{"formula": "GaAlAs2", "sg": "P3m1", "xc": "PBE+D3(BJ)", "volume [Å³/atom]": 23.0}
{"formula": "O2 V1", "sg": "Pmc2₁", "case": "biaxially strained by +3% in the (001) plane", "xc": "revTPSS", "remark": "not the ground state", "volume [Å³/atom]": 11.0, "experimental value": "unstrained O2 V1 (P21/c): volume 9.79 Å³/atom (diffraction)"}
{"formula": "As", "sg": "Pm-3m", "xc": "DFT-PBE", "volume [Å³/atom]": 20.4, "experimental value": "As (R-3m): volume 21.30 Å³/atom (4 K, diffraction)"}
{"formula": "2H-WSe₂", "xc": "rev-vdW-DF2", "volume [Å³/atom]": 20.6, "experimental value": "volume 20.26 Å³/atom (diffraction)"}